Calculations on ZnCd2C3N6 [C2/m] with PET-OMat-S (machine-learned potential) yield a cell volume per atom of 12.8 Å³ per atom.

With HSE06, we obtain for HgAl2 [Fm-3m] a cell volume per atom of 20.5 Å³ per atom.

Calculations on Si3CSn2 [Imm2] (+1.5% biaxial strain in the (100) plane, other dimensions held) with HSE06 yield a D(E) averaged from about 0.2 eV below to about 0.2 eV above EF of 0.073 states/eV per atom, an E_strained − E_unstrained of 6.375 meV atom⁻¹ and a mean in-plane stress (negative in compression) of 3.184 GPa.

With r2SCAN, we obtain for Zr3SnO8 [#215] a computed VBM–CBM gap of 4.63 eV.

Calculations on Ta2Mn2Ir3Rh [Fmmm] with HSE06 (remark: doubtful: it relaxed to a cell whose proportions differ from the given one's by over 8%) yield a D(E) averaged from about 0.4 eV below to about 0.4 eV above EF of 0.300 states/eV per atom, a DOS spin polarization near EF of -63.97 %, a highest zone-center phonon frequency of the computed cell of 255.6 1/cm, a maximum spin magnetic moment on a single atom of 4.127 μB and an E_mix (ref. TaMnIr2 and TaMnRh2, both P4/mmm) of -7.448 meV atom⁻¹.

With HSE06, we obtain for L12 Pt3In [#221] (remark: without LO-TO splitting) an ω_max(Γ) of 186 1/cm.

With r²SCAN+SOC, we obtain for Au2CdSiS3Te [Cm] a cell volume per atom of 24.0 Å³ per atom.

Calculations on CaLaSbTe [#160] with PBEsol yield a ΔHf of -1.39 eV/atom.

Calculations on Zr8Co3Ni [#89] with PBEsol yield a bulk elastic modulus of 128 GPa.

With PBEsol+SOC, we obtain for OsHCl6 [#12] (at 2 GPa) a magnetic moment of 0.00 μ_B/atom.

With PBEsol, we obtain for ZnGa2GeN4 [#121] a cell volume per atom of 11.3 Å³ per atom.

Calculations on Co4Zn [#87] (at 16 GPa) with r2SCAN yield a lattice parameter along the a axis of 5.478 Å, a unit-cell edge length c of 3.487 Å, a D_calc of 9.556 g/cc, a mean NN distance of 2.415 Å, a minimum first-shell distance around Zn of 2.460 Å and a longest Zn bond length in the first coordination shell of 2.470 Å.

Calculations on CaMgS2 [#123] with PBEsol yield a bulk elastic modulus of 68 GPa.

Calculations on VBrCl [P3m1] with rVV10 (remark: not the ground state) yield a polycrystalline shear modulus in the Voigt-Reuss-Hill approximation of 14.83 GPa, a polycrystalline Young's modulus (Hill) of 37.88 GPa, an elastic constant C11 of 76.17 GPa, an elastic constant C12 of 21.89 GPa, an elastic constant C13 of 14.20 GPa and an elastic constant C33 of 30.36 GPa.

When SiO2 (C2221) is measured, a = 5.034, b = 8.755, c = 8.212 Å (diffraction, on the paper's own axes). When unstrained SiO2 (α-tridymite, C2221) is measured, the density is 2.26 g/cm³. Calculations on orthorhombic tridymite (SiO2) [C2221] (+2% biaxial strain in the (100) plane) with HSE06 yield a lattice parameter along the a axis of 5.092 Å, a cell length b of 9.035 Å, a unit-cell edge length c of 8.515 Å, a D_calc of 2.038 g/cc, a mean NN distance of 1.608 Å and a minimum first-shell distance around Si of 1.606 Å.

Calculations on RbCsK3F5 [#8] with HSE06 yield a ΔHf of -2.74 eV/atom.

With HSE06, we obtain for Sc4CSeS2 [#10] (remark: doubtful: it includes the strain energy of another functional's geometry) a ΔHf of -1.71 eV/atom.

Calculations on Sc2Se3 [C2/m] with PBEsol yield a polycrystalline transverse sound velocity of 2.434 km s⁻¹ and a Debye temperature ΘD from the average sound velocity of 282.7 K.

Calculations on RbF2 [#139] (+2% uniaxial strain along [100]) with r2SCAN yield a unit-cell edge length c of 7.383 Å, a D_calc of 3.629 g/cc, a mean NN distance of 2.214 Å, a minimum first-shell distance around Rb of 2.708 Å, a longest Rb bond length in the first coordination shell of 2.937 Å and a strain averaged over the two transverse directions of -0.604 %.

With r²SCAN+rVV10+SOC, we obtain for MgTlBiCl6 [#149] (-1.2% biaxial strain in the (11-20) plane) an E_strained − E_unstrained of 0.453 meV atom⁻¹ and a mean in-plane stress (negative in compression) of -0.195 GPa.

Calculations on CdMgZnSSe2 [Cc] with r2SCAN yield a ΔHf of -1.06 eV/atom.

With MACE-MPA-0 (machine-learned potential), we obtain for ZrTiO2 [#150] a cell volume per atom of 11.8 Å³ per atom.

Calculations on CaCuF6 [R-3] (+1.6% biaxial strain in the (0001) plane) with LDA yield a DOS spin polarization near EF of 99.15 % and a maximum spin magnetic moment on a single atom of 0.465 μB.

Calculations on Co4Ni2Al5In [#139] with PET-OMat-S (machine-learned potential) yield a cell volume per atom of 12.4 Å³ per atom.